PBE+rVV10L predicts that CdHgTe2 (P3m1) has a computed band gap Eg of 0.0 eV.
HSE06 gives ordered GeS0.25Se0.25Te0.5 (Pmm2) a computed band gap Eg of 0.6 eV.
LDA predicts that the LiRh2As (110) surface (Fm-3m) (slab thickness = 8.3 Å) has a computed band gap Eg of 0.0 eV.
Experimentally, bulk CeNi2Ge2 (I4/mmm) has a band gap of 0 eV (a metal, no gap). PBEsol gives the (100) surface of CeNi2Ge2 (I4/mmm) (6.1 Å film) a computed band gap Eg of 0.0 eV.
HSE06 gives the Zn2CdHg3Te6 (010) surface (Cm) (slab thickness = 20.1 Å) a computed band gap Eg of 1.3 eV.
PBEsol gives the InBNAs (11-20) surface (R3m) (slab thickness = 6.9 Å) a computed band gap Eg of 0.3 eV.
r2SCAN predicts that ordered ZrSn0.5Ge0.5O4 (I-42m) has a computed band gap Eg of 3.2 eV.
In experiments on bulk Si (phase not stated), the band gap is 1.12 eV (298 K, indirect, bulk). SCC-DFTB (tight binding) gives the (110) surface of beta-tin Si (I41/amd) (6.7 Å film) a computed band gap Eg of 0.0 eV.
HSE06@PBE gives LiAgBi2I8 (C2/m) a computed band gap Eg of 1.9 eV.
revPBE+D3(BJ) predicts that Rb2FBr (P4/mbm) has a computed band gap Eg of 3.8 eV.
LDA gives the WCrSi4 (100) surface (Cmmm) (slab thickness = 4.4 Å) (remark: doubtful) a computed band gap Eg of 0.0 eV.
PBEsol gives MgSn (Pmmn) a computed band gap Eg of 0.0 eV.
In experiments on ZrO2 (P21/c), the band gap is 5.5 eV. PBE predicts that anatase-type ZrO2 has a computed band gap Eg of 4.1 eV.
GW (G0W0@PBE) gives SrCaOsH6 (F-43m) a computed band gap Eg of 4.1 eV.
PBE gives the TiWC (11-20) surface (P3m1) (slab thickness = 7.5 Å) a computed band gap Eg of 0.0 eV.
In experiments on Ga0.8Al0.2As (alloy, F-43m), the band gap is 1.7 eV (film, host layers of quantum well solar cell). PBE predicts that the ordered Ga0.8Al0.2As (11-20) surface (R3m) (slab thickness = 4.1 Å) has a computed band gap Eg of 1.6 eV.